DFT results

[SevenNet-0 (machine-learned potential)] CrMoN2 in Pmm2, No. 25, -1% equibiaxial strain in (001): mean atomic volume = 9.3 Å³ per atom
[PET-OMat-S (machine-learned potential)] Al4Te in P42/nmc: mean atomic volume = 21.3 Å³ per atom
[PBE] LiSb2 in Pa-3, No. 205: mean atomic volume = 24.3 Å³ per atom
[PBE] δ′-NbN in P63/mmc: mean atomic volume = 10.7 Å³ per atom; vs measured: volume 10.55 Å³/atom (diffraction)
[LDA] ZnTe in P63mc, No. 186: mean atomic volume = 26.6 Å³ per atom; vs measured: ZnTe (F-43m): volume 28.22 Å³/atom (diffraction)
[PET-OMAD-S (machine-learned potential)] rock-salt CdSe: mean atomic volume = 22.3 Å³ per atom; vs measured: CdSe (P63mc): volume 28.05 Å³/atom (diffraction)
[PBEsol] rock-salt ScSb in Fm-3m: mean atomic volume = 24.5 Å³ per atom; vs measured: volume 24.87 Å³/atom (diffraction)
[SevenNet-0+D3(BJ) (machine-learned potential)] ZrTiS4 in P-3m1, No. 164: mean atomic volume = 19.9 Å³ per atom
[PBEsol] Pb2CaFeO4 in Pmmm, No. 47: mean atomic volume = 15.3 Å³ per atom
[MEAM (force field)] NiCu in Pmma, No. 51: mean atomic volume = 11.4 Å³ per atom
[SevenNet-0+D3(BJ) (machine-learned potential)] MgSnO2 in P4mm, No. 99, under an applied pressure of 4 GPa: mean atomic volume = 14.2 Å³ per atom
[PBE] Na2YAuBr6 in Fm-3m, No. 225: mean atomic volume = 35.3 Å³ per atom